First-principles data

- magnesium lanthanum iridium germanide (MgLaIrGe2) (I-4m2, tetragonal), +2.4% axial strain in the [001] direction: HSEsol theoretical band gap 0.00 eV
- BaAg2C2O6 (P-3, trigonal), cell parameters taken from PbAg2C2O6: DD-r2SCANH theoretical band gap 5.56 eV
- FeSi-type RuSi, +1.5% (111) biaxial strain, out-of-plane dimension fixed: DFT (PBEsol) theoretical band gap 0.20 eV; vs measured: unstrained RuSi (P213): band gap 0.31 eV (activated resistivity)
- intermetallic PtNiCu3Al5 (Cm, monoclinic): MS-PBEl theoretical band gap 0.00 eV
- lead hafnium niobium oxide (Pb2HfNbO6) (Fm-3m, cubic): DFT (r2SCAN) theoretical band gap 0.00 eV
- intermetallic TiNi2In (P4/mmm, tetragonal): PBEsol+DMFT theoretical band gap 0.00 eV
- C7H8O2S (P-1, triclinic): HSE06+D3 theoretical band gap 3.74 eV
- Y2C3N6 (C2/m, monoclinic), ε = +2% along [010], all other strain components zero: hybrid DFT (HSE06) theoretical band gap 3.70 eV
- Ca7Bi3O2 (I4/mmm): hybrid DFT (HSE06) theoretical band gap 0.00 eV
- intermetallic Fe5Co2Ni5 (C2/m, monoclinic), [010], [001] shear strain component = +2.25%: HSEsol theoretical band gap 0.00 eV
- Cd5Hg3Se6Te2 (R3m): HISS theoretical band gap 0.54 eV
- intermetallic Y3Co2In3 (P-62m, hexagonal): HISS theoretical band gap 0.00 eV
- strontium calcium lead telluride (SrCaPb2Te4) (Imma, orthorhombic), Imma chemical order, 46% hetero-pairs: evGW0@r2SCAN theoretical band gap 2.61 eV
- SiTe (C2, monoclinic), +0.5% axial strain in the [100] direction: r2SCAN+D4 theoretical band gap 0.39 eV; vs measured: unstrained SiTe (amorphous): optical gap 1.24 eV (mobility edge to mobility edge transition, pump-probe reflectivity)
- Al3Ga3S6TeSe2 (Cm, monoclinic), +2% equibiaxial strain in (001): r2SCANh theoretical band gap 1.60 eV
- intermetallic PdTi (Pm-3m, cubic), under 16 GPa pressure: DFT (r2SCAN) theoretical band gap 0.00 eV
- calcium scandium hafnium oxide (Ca3Sc2HfO9) (P-3m1, trigonal): DFT (r2SCAN) theoretical band gap 0.00 eV
- V4Fe2NiPtSn4 (I-4): SCAN0 theoretical band gap 1.67 eV
- GeSi8C (R3m), on the lattice of SnSi8C: DFT (r2SCAN) theoretical band gap 0.00 eV
- LaHfNO2 (Pmma, orthorhombic): DFT (PBEsol) theoretical band gap 1.27 eV; vs measured: LaHfNO2 (Pnma): band gap 3.35 eV
- C4H4N6O5 (P21/c, monoclinic): HISS+SOC theoretical band gap 2.85 eV; vs measured: optical gap 2.45 eV (295 K, optical absorption edge)
- VCu3 (P4/mmm): hybrid DFT (HSE06) theoretical band gap 0.00 eV
- Ba6CdBiSb (P-6): WC theoretical band gap 0.00 eV
- TiBrI2 (Ama2), +3% uniaxial strain along [010]: DFT (LDA) theoretical band gap 0.00 eV
- HgAlSbSe (R3m, rhombohedral): hybrid DFT (HSE06) theoretical band gap 0.53 eV
- lead zirconium tantalum oxide (Pb2ZrTaO6) (Fm-3m, cubic): DFT (PBEsol) theoretical band gap 0.00 eV
- MgHg3TeSe3 (Cm, monoclinic): hybrid DFT (HSE06) theoretical band gap 0.41 eV
- iron gallium oxide (FeGaO4) (I41md, tetragonal): hybrid DFT (HSE06) theoretical band gap 0.66 eV
- intermetallic Ir5Au (P4/mmm, tetragonal): sX-LDA theoretical band gap 0.00 eV
- Hg3Zn2Se5 (R3m): hybrid DFT (HSE06) theoretical band gap 0.37 eV
- CsCl-type CaTe: DFT (r2SCAN) theoretical band gap 0.26 eV; vs measured: CaTe (Fm-3m): optical gap 4.1 eV
- CuPbSeF (P4/nmm): DFT (r2SCAN) theoretical band gap 1.15 eV